Simulation summary

| formula | space group | measured | method | remark | formation enthalpy [eV per atom] |
|---|---|---|---|---|---|
| SrAg6F8 | R-3 | - | r2SCAN meta-GGA | doubtful: it relaxed to a cell whose proportions differ from the given one's by over 8% | -1.7 |
| GaZr₄Si | I422, no. 97 | - | r2SCAN meta-GGA | - | -0.7 |
| titanium aluminide (TiAl) | Pnma, no. 62 | TiAl (P4/mmm): formation enthalpy = -72.8 kJ/mol (298 K) | PET-OMAD-S (machine-learned potential) | - | -0.4 |
| YPbSnI₇ | Cm, no. 8 | - | GGA-PBEsol | - | -1.1 |
| BaSr2Zn | I4/mmm | - | PET-MAD-S 1.6 (machine-learned potential) | - | -0.1 |
| Zn₃Ca₂ | P3̄m1, no. 164 | - | PBEsol+D3(BJ) | - | -0.1 |
| AlOsCl₆ | R3̄m, no. 166 | - | PET-OMat-S (machine-learned potential) | not the ground state | -1.1 |
| Cu₂MgSe₂ | P3̄m1, no. 164 | - | SevenNet-0 (machine-learned potential) | - | -0.5 |
| ordered Sn₀.₈Ge₀.₂Se | R3̄m, no. 166 | - | DFT-LDA | - | -0.4 |
| SiC | I212121 | SiC (phase not stated): formation enthalpy = -65.3 kJ/mol (298 K) | rSCAN | doubtful: it includes the strain energy of another functional's geometry | 0.6 |
| Ge2SSe2Te | P3m1 | - | HSE06 hybrid DFT | doubtful: it includes the strain energy of another functional's geometry | 0.0 |
| diarsenic trisulfide (As₂S₃) | Pnma, no. 62 | As2S3 (P21/c): formation enthalpy = -92 kJ/mol (with the value derived for the crystal, at 298 K, by fluorine combustion calorimetry) | PET-OMat-S+D3(BJ) (machine-learned potential) | - | -0.2 |
| AuPtRhLu | Pmmm, no. 47 | - | vdW-DF-cx | doubtful: it includes the strain energy of another functional's geometry | -0.8 |
| BiInNa₂IBr₅ | P1, no. 1 | - | PET-OMat-S (machine-learned potential) | - | -1.2 |
| Al₂Ti₃Zr₃Si | P6̄2m, no. 189 | - | DFT-LDA | - | -0.5 |
| 2H-VTe2 | P63/mmc | - | r2SCAN meta-GGA | doubtful: it includes the strain energy of another functional's geometry | -0.4 |
| Sc3CoPt2 | P4/mmm | - | BLYP | - | -1.0 |
| chalcopyrite ZnGeSb₂ | - | - | GGA-PBEsol | - | 0.0 |
| ordered W₀.₆₂₅Mo₀.₃₇₅ | P4̄m2, no. 115 | - | HSE06 hybrid DFT | - | 0.1 |
| Sr₃Sb₂O₈ | R3̄m, no. 166 | - | HSE06 hybrid DFT | - | -2.2 |
| FeFrF₆ | R3̄, no. 148 | - | DFT-LDA | - | -2.3 |
| ZrSr₆Se₈ | Fm3̄m, no. 225 | - | DFT-LDA | doubtful: it includes the strain energy of another functional's geometry | -1.9 |
| PbAu₅ | R32, no. 155 | - | MACE-MPA-0 (machine-learned potential) | - | 0.0 |
| Cu₂GeSTeSe | P2₁, no. 4 | - | r2SCAN meta-GGA | - | -0.2 |
| Li₂Na₂Cs₄TeSe₃ | Fmm2, no. 42 | - | r2SCAN+D3(BJ) | doubtful: it includes the strain energy of another functional's geometry | -1.3 |
| ZnPtF₄ | I4̄, no. 82 | - | RPA@r2SCAN | doubtful: it includes the strain energy of another functional's geometry | -1.7 |
| In₂PdY₃ | P3̄m1, no. 164 | - | HSE06 hybrid DFT | - | -0.7 |
| Sn₂Pb₄S₂Te₃Se | C2, no. 5 | - | r2SCAN+SOC | doubtful: it includes the strain energy of another functional's geometry | -0.4 |
| MgCd3O4 | P-43m | - | DFT-LDA | - | -1.6 |
| NiCaGeSi₂ | I4mm, no. 107 | - | optB88-vdW | - | -0.4 |
| SnGeSi₄ | P3m1, no. 156 | - | GGA-PBEsol | - | 0.1 |
| AlIn₄As₂Sb₃ | Cm, no. 8 | - | r2SCAN+rVV10 | - | -0.3 |